DFT results

[PBE+D3(BJ)] In3AlGa2P3As3 (P31m), (10-10) surface, 12.3 Å film: conduction band minimum below the vacuum level = 3.79 eV
[revPBE+D3(BJ)] InTeI (P21/c, monoclinic), ultrathin sheet, layer number N = 1: conduction band minimum below the vacuum level = 4.34 eV
[rev-vdW-DF2] orthorhombic GeSe, ultrathin sheet, 3L: conduction band minimum below the vacuum level = 3.82 eV; vs experiment: GeSe (Pnma): electron affinity = 4.27 eV (ionisation energy less the band gap)
[HSE06@PBE] LaYO3 (R32, rhombohedral), (10-10) facet, film 3.5 angstroms in thickness: conduction band minimum below the vacuum level = 1.47 eV
[HSE06@PBE] Ge4Si (C2/m), (001) surface, 5.5 Å film, hydrogen-capped: conduction band minimum below the vacuum level = 2.83 eV
[PBE] In2AlPAs2 (Cm, monoclinic), (010) facet, film 6.2 angstroms in thickness: conduction band minimum below the vacuum level = 4.50 eV
[HSE06@PBE] MgS (P63mc, hexagonal), (10-10) facet, film 10.5 angstroms in thickness: conduction band minimum below the vacuum level = 3.67 eV
[r2SCAN] ordered W0.5Mo0.5Te2, ultrathin sheet: conduction band minimum below the vacuum level = 3.64 eV
[PBEsol] Cd3Se2Te (P3m1, trigonal), (11-20) facet, film 6.6 angstroms in thickness: conduction band minimum below the vacuum level = 4.06 eV
[HSE06@PBE] LaAgO2 (R-3m, rhombohedral), (11-20) facet, film 3.8 angstroms in thickness: conduction band minimum below the vacuum level = 1.71 eV
[LDA] ferroelectric orthorhombic ZrO2, (100) facet, film 10.6 angstroms in thickness (remark: doubtful): conduction band minimum below the vacuum level = 4.29 eV; vs experiment: ZrO2 (phase not stated): electron affinity = 2.07 eV
[vdW-DF] MoSSe (Cm, monoclinic), ultrathin sheet, 5L (remark: doubtful): conduction band minimum below the vacuum level = 4.53 eV
[PBE] Sb8Se6Te3S3, ultrathin sheet (remark: doubtful): conduction band minimum below the vacuum level = 4.19 eV
[HSE06@PBE] ordered InTe0.5Se0.5 (R3m, rhombohedral), ultrathin sheet, 2L (remark: doubtful): conduction band minimum below the vacuum level = 4.08 eV
[PBEsol] AgBi2S3Br (P21/m, monoclinic), (010) facet, film 10.0 angstroms in thickness: conduction band minimum below the vacuum level = 4.19 eV
[r2SCAN] AlGaN2 (P-4m2), (100) surface, 14.1 Å film: conduction band minimum below the vacuum level = 3.27 eV
[r2SCAN+rVV10] GaS (R-3m, rhombohedral), ultrathin sheet, 3L: conduction band minimum below the vacuum level = 3.70 eV
[PBEsol] wurtzite ZnSe, (10-10) facet, film 13.8 angstroms in thickness: conduction band minimum below the vacuum level = 4.05 eV; vs experiment: ZnSe (F-43m): electron affinity = 4.09 eV (300 K)
[revPBE+D3(BJ)] wurtzite GeC (P63mc), (10-10) surface, 11.3 Å film, hydrogen-capped: conduction band minimum below the vacuum level = 1.50 eV
[PBE] In3PAsSb (P3m1, trigonal), (11-20) facet, film 6.6 angstroms in thickness: conduction band minimum below the vacuum level = 4.36 eV
[HSE06@PBE] MgBeO2 (P3m1), (11-20) surface, 7.5 Å film: conduction band minimum below the vacuum level = 1.64 eV
[LDA] ordered InSe0.5S0.5 (R3m, rhombohedral), ultrathin sheet, 2L (remark: doubtful): conduction band minimum below the vacuum level = 5.25 eV
[PBEsol] ordered Sn0.25Ge0.75 (R3m, rhombohedral), (11-20) facet, 8.3 Å slab, dangling bonds saturated with H: conduction band minimum below the vacuum level = 3.72 eV
[HSE06] ordered Cd0.5Zn0.5S (P63mc, hexagonal), (10-10) facet, film 6.9 angstroms in thickness: conduction band minimum below the vacuum level = 3.90 eV
[vdW-DF-C09] MnBi2Te4 (R-3m, rhombohedral), ultrathin sheet, 2L: conduction band minimum below the vacuum level = 4.11 eV
[PBEsol] GeTiO3, bismuth dopant on a germanium site in a sheet, sublattice concentration 1/6 (remark: doubtful): conduction band minimum below the vacuum level = 3.20 eV
[PBEsol] HfOTe (P3m1, trigonal), (11-20) facet, film 8.8 angstroms in thickness: conduction band minimum below the vacuum level = 4.48 eV
[r2SCAN] HfSSe (C2/m, monoclinic), ultrathin sheet, 3L: conduction band minimum below the vacuum level = 5.20 eV
[HSE06] MoSTe, ultrathin sheet (remark: doubtful): conduction band minimum below the vacuum level = 3.84 eV
[HSE03] ordered Si1.5Ge0.5C (C2221, orthorhombic), (110) facet, film 13.6 angstroms in thickness: conduction band minimum below the vacuum level = 4.03 eV
[LDA] W4S3O5, sheet (remark: doubtful): conduction band minimum below the vacuum level = 4.09 eV
[PBE] ordered Cs0.5Rb0.5I, (11-20)-oriented film, film thickness ~11 Å, {110}-oriented with respect to the parent cubic axes, Na in place of the outermost Rb: conduction band minimum below the vacuum level = 2.03 eV